Task: estimate the AM05 result for AlPtNiZn [I-4m2].
Answer: volume 13 Å³ per atom

Measurements on SnTe (Fm-3m) find a volume of 31.11 Å³/atom (diffraction).
Q: What does rev-vdW-DF2 give for SnTe [Cmcm, orthorhombic] (remark: doubtful: it relaxed to a cell whose proportions differ from the given one's by over 8%)?
A: The volume is 38 Å³ per atom.

Q: What does rVV10 give for InAlY2Br8 [P-1, triclinic]?
A: The volume is 34 Å³ per atom.

Task: estimate the r2SCAN+rVV10 result for SnCdAg2Se2S2 [Pm, monoclinic].
Answer: volume 26 Å³ per atom

Task: estimate the PBEsol result for Sr2Ag3In [Cm] (at 3 GPa).
Answer: volume 24 Å³ per atom

Q: What does PBEsol give for Zn7MgSi4 [P-43m, cubic]?
A: The volume is 17 Å³ per atom.

Task: estimate the SevenNet-l3i5 (machine-learned potential) result for Pd2ZrO6 [P-31m, trigonal].
Answer: volume 12 Å³ per atom

Q: What does HISS give for Co2MnGd2 [Immm, orthorhombic] (remark: not the ground state; doubtful: it relaxed to a cell whose proportions differ from the given one's by over 8%)?
A: The volume is 23 Å³ per atom.

Q: What does HSE12 give for Cu7Co [Fm-3m, cubic] (remark: not the ground state; doubtful)?
A: The volume is 12 Å³ per atom.

Q: What does r²SCAN give for YSH [P63/mmc] (+2% biaxial strain in the (11-20) plane)?
A: The volume is 16 Å³ per atom.

Q: What does PET-OMat-S (machine-learned potential) give for Ir8MoCr [P4/m, tetragonal]?
A: The volume is 14 Å³ per atom.

Q: What does HSE06 give for Mg3Ba2Si [R-3m, rhombohedral]?
A: The volume is 30 Å³ per atom.

Q: What does optB88-vdW give for Ta6CN5 [P-6m2, hexagonal]?
A: The volume is 11 Å³ per atom.

Q: What does optB86b-vdW give for Hf2CSn [R-3m, rhombohedral]?
A: The volume is 17 Å³ per atom.

Q: What does vdW-DF3-opt2 give for CuSrGe3 [I4mm, tetragonal]?
A: The volume is 20 Å³ per atom.

Q: What does r²SCAN give for Ba2H2Br3Cl [Pm]?
A: The volume is 28 Å³ per atom.

Task: estimate the PET-OMAD-S (machine-learned potential) result for Zn3CdS4 [R3m, rhombohedral] (at 3 gigapascals).
Answer: volume 20 Å³ per atom

Q: What does PET-OMAD-S (machine-learned potential) give for Y3AlN [Pm-3m]?
A: The volume is 21 Å³ per atom.

Task: estimate the PBEsol result for AgSr2As [Fm-3m, cubic].
Answer: volume 27 Å³ per atom

Task: estimate the MACE-MPA-0 (machine-learned potential) result for RuCrZrTa [P4mm, tetragonal].
Answer: volume 16 Å³ per atom

Q: What does r2SCAN-L give for Ga3InBa [I-4m2, tetragonal] (+3% biaxial strain parallel to (001))?
A: The volume is 25 Å³ per atom.

Q: What does SevenNet-l3i5 (machine-learned potential) give for MoP2 [C2/m, monoclinic] (at 9 gigapascals)?
A: The volume is 14 Å³ per atom.

Q: What does r²SCAN give for Cu2ZnSnSeTe3 [Cm] (+2% biaxial strain in the (001) plane)?
A: The volume is 28 Å³ per atom.

Task: estimate the PBEsol+D3 result for Mg5S4Se [R3m, rhombohedral].
Answer: volume 23 Å³ per atom